compound & symmetry & case & measured & method & remark & result \\
\hline
Zr6SiB11 & P-62m & (11-23) surface & - & DFT (r2SCAN) & - & surface energy 2.70 J/m2 \\
LaLuSc2O6 & Pmc2_1, #26 & temperature: 300 & - & Boltzmann equation in the hybrid HSE06 & - & mean lattice thermal conductivity in HSE06 at 300 K 1.97 W/(m K); lattice thermal conductivity in its worst direction at 300 K by the Boltzmann equation in HSE06 1.69 W/(m K); ratio of the best direction's lattice thermal conductivity to the worst's at 300 K by the Boltzmann equation in HSE06 1.28; mean width of the phonons, as a share of their frequency, at 300 K by the Boltzmann equation in HSE06 4.70 %; share of the lattice thermal conductivity that is tunnelling between modes at 300 K by the Boltzmann equation in HSE06 27.00 % \\
CoNi2CuSi4 & R-3m, #166 & - & - & DFT (PBEsol) & - & energy of formation -0.47 eV/atom \\
Ba5Pd4Cu4 & Immm, #71 & - & - & r2SCAN+rVV10 & - & energy of formation -0.31 eV/atom \\
NaAu4Ga2 & P2_1/c, #14 & (10-2)-oriented surface & - & r2SCAN+rVV10 & - & work function 3.99 eV \\
BOF & Pbca & - & - & DFT (r2SCAN) & - & volume 9.6 Å³/atom \\
Ba3Pd2Cu2 & R-3m & spin-orbit: if heavy & - & phonons alone in r2SCAN, at 300 K & - & phonon-limited resistivity at 300 K 24.74 μΩ cm; mean free path of electrons at 300 K in r2SCAN, with any correction for spin-orbit coupling 10.8 nm \\
Na2TlW2Mo2O12 & Pmma, #51 & - & - & DFT (r2SCAN) & - & shear modulus 109 GPa; Young's modulus 281 GPa \\
SbAs2Se6 & C2/c, #15 & - & - & r2SCAN+rVV10 & - & shear modulus 18 GPa; Young's modulus 45 GPa \\
BaWO3F2 & Pbcm, #57 & - & - & DFT (r2SCAN) & - & net moment 0.00 μB/atom \\
Li2InGaTe4 & I-4 & - & - & r2SCAN+rVV10 & - & shear modulus 13 GPa; Young's modulus 34 GPa \\
Cr3Tc2C4 & R3m & - & - & DFT (r2SCAN) & - & net moment 0.00 μB/atom \\
NOF3 & R3m & (10-11) surface & - & r2SCAN+rVV10 & - & surface energy 0.06 J/m2 \\
ThTi3O8 & P2/c, #13 & - & - & hybrid DFT (HSE06) & - & calculated band gap 4.44 eV \\
Mg8Ti4O7N5 & C2/m & - & - & DFT (r2SCAN) & - & least plasma energy over polarisations 0.01 eV; ratio of the second-greatest to the greatest of the three principal plasma energies 0.84; share of sunlight that a flat surface absorbs 62 %; transmittance of daylight through a film 200 nm thick 1 %; plasmonic quality −ε1/ε2 at 555 nm 0.00; reflectance at 555 nm 16 % \\
Li2In4AlAs3Se4 & C2, #5 & (071)-oriented surface & - & r2SCAN+rVV10 & - & surface energy 0.62 J/m2 \\
MgNiMnF6 & Pmn2_1, #31 & - & - & r2SCAN+U & the magnetic order is undecided & net moment 0.33 μB/atom \\
NaNi2O4 & Pmmn, #59 & - & - & Boltzmann equation in r2SCAN+U & - & share of the lattice thermal conductivity that is tunnelling between modes at 300 K by the Boltzmann equation in r2SCAN+U 4.80 %; mean width of the phonons, as a share of their frequency, in r2SCAN+U at 300 K 1.3 % \\
(H3O)Mn7FeO16 & P1, #1 & - & - & r2SCAN+U & - & calculated band gap 1.48 eV \\
AgZnSiTe3 & P2_1/c, #14 & - & - & DFT (r2SCAN) & - & net moment 0.00 μB/atom \\
TiC & P6_3/mmc, #194 & (20-21)-oriented surface & TiC (Fm-3m): mean surface energy = 1.19 J/m² (polycrystal) & DFT (r2SCAN) & - & surface energy 2.37 J/m2 \\
CaO & P6_3/mmc, #194 & - & CaO (Fm-3m): volume = 13.94 Å³/atom (298 K, diffraction) & hybrid DFT (HSE06) & - & volume 16.4 Å³/atom \\
Li3P & Fm-3m, #225 & - & - & DFT (r2SCAN) & - & energy of formation -0.76 eV/atom \\
GaAl2P3 & R3m, #160 & - & - & hybrid DFT (HSE06) & - & calculated band gap 2.56 eV \\